Simulation summary

In<sub>3</sub>AlPAs<sub>3</sub> in P3m1 by PET-MAD-S 1.6 (machine-learned potential) => formation energy from the elements -0.41 eV/atom
WSi<sub>5</sub>C<sub>6</sub> in P3m1 by r²SCAN => ρ<sub>calc</sub> 5.095 g/cm^3, average nearest-neighbor distance ⟨d<sub>NN</sub>⟩ 1.897 Å, a-axis lattice constant 3.088 Å, c lattice constant 15.64 Å, average distance from the W site to its 4 nearest neighbors 2.043 Å
CdNiC2O6 in R-3 by PBEsol+SOC => net magnetization 0.20 μB per atom
CaLaS<sub>2</sub> in R-3m by r²SCAN => formation energy from the elements -2.41 eV/atom
MgSnPAs in Cc by HSE => formation energy from the elements -0.39 eV/atom
VRh<sub>3</sub> in R-3m by MS-PBEl => volume 13.4 A^3/atom [expt.: VRh3 (Pm-3m): volume 13.55 Å³/atom (diffraction)]
D022 titanium trialuminide by LAK => calculated bandgap energy 0.00 eV [expt.: TiAl3 (phase not stated): band gap 0 eV (metallic, no gap)]
pyrite-type SiN<sub>2</sub>, -2% uniaxial strain along [111] by HSE => calculated E<sub>g</sub> (direct) 7.288 eV
MgGeS<sub>2</sub> in R-3m by AM05 => volume 19.0 A^3/atom
Mo2ReSSe5 in Cm by HISS+SOC => calculated bandgap energy 0.00 eV
LaCu<sub>4</sub>In in F-43m, +2% biaxial strain in the (001) plane, other dimensions held by r²SCAN => average nearest-neighbor distance ⟨d<sub>NN</sub>⟩ 2.745 Å, smallest first-neighbour distance of lanthanum 3.083 Å, largest La–ligand distance in the first coordination shell 3.231 Å
Li<sub>2</sub>Tl<sub>2</sub>STe<sub>3</sub> in C2, +1% biaxial strain in the (001) plane, other dimensions held by GW (G₀W₀@r2SCAN) => calculated bandgap energy 1.51 eV
VWRhPd in Pmmm by HSE12 => calculated bandgap energy 0.00 eV
BaSr2CaS4 in P2/m by PET-MAD-S 1.6+D3(BJ) (machine-learned potential) (remark: without LO-TO splitting) => highest Γ-point phonon frequency 270 cm^-1
K<sub>4</sub>Au<sub>4</sub>Se<sub>3</sub>S in Pm by WC (remark: doubtful: it includes the strain energy of another functional's geometry) => formation energy from the elements -0.68 eV/atom
YSi2TaSe8 in I-4m2 by r²SCAN => average electron effective mass 0.22 m₀
PtRuAl<sub>2</sub> in Fm-3m by GGA-PBEsol => formation energy from the elements -0.89 eV/atom
Ti<sub>2</sub>SnAsTe<sub>2</sub> in P-4m2 by rVV10 => volume 22.2 A^3/atom
Zn<sub>2</sub>RuGa<sub>3</sub> in R-3m by GGA-PBEsol => ρ<sub>calc</sub> 7.913 g/cm^3, average nearest-neighbor distance ⟨d<sub>NN</sub>⟩ 2.599 Å, a-axis lattice constant 5.227 Å, c lattice constant 11.73 Å, average distance from the Zn site to its 16 nearest neighbors 3.014 Å
In5GaAs2Sb4 in P3m1 by SG4 => bulk modulus 47 GPa
Ta<sub>3</sub>Cr<sub>2</sub> in I4/mmm, on the lattice of Ta3Mo2 by DFT-LDA => calculated bandgap energy 0.00 eV
Mg<sub>4</sub>LaAg in P4/mmm by WC => formation energy from the elements -0.13 eV/atom
barium trisulfide in Aea2, +2.4% uniaxial strain along [010] by OFR2 => volume 27.3 A^3/atom [expt.: unstrained BaS3 (P21212): volume 24.16 Å³/atom (diffraction)]
KLiTlTaSe<sub>4</sub> in I222 by PET-OMAD-S+D3(BJ) (machine-learned potential) (remark: without LO-TO splitting) => highest Γ-point phonon frequency 335 cm^-1